Simulation summary

[hybrid DFT (HSE06)] ZrO2 (space group P-43m): calculated direct gap E_g^dir = 5.86 eV, D_calc = 6.19 g/cm3, ΔE vs. competing phases = 42 meV per atom [experiment: ZrO2 (monoclinic, P21/c): smallest direct gap = 5.3 eV (electron energy loss spectroscopy); ZrO2 (phase not stated): density = 5.8 g/cm³ (fused material)]
[DFT-PBE] Ag2TeO4 (space group Fddd): calculated energy band gap = 0.11 eV
[DFT (r2SCAN)] NiAs-type BaO: D_calc = 6.19 g/cm3, ΔE vs. competing phases = 15 meV per atom, energy of cohesion = 5.17 eV atom⁻¹ [experiment: BaO (Fm-3m): cohesive energy = 5.09 eV per atom; BaO (halite, Fm-3m): density = 6.09 g/cm³ (calculated from molar volume)]
[r2SCAN+U] Ni2O3 (space group R-3c): largest atom-resolved magnetic moment = 1.17 μ_B, μ_0M = 0.51 T, unsigned degree of spin polarisation at E_F = 100 %, E(lowest non-FM order) − E(FM) = 47.6 meV per magnetic atom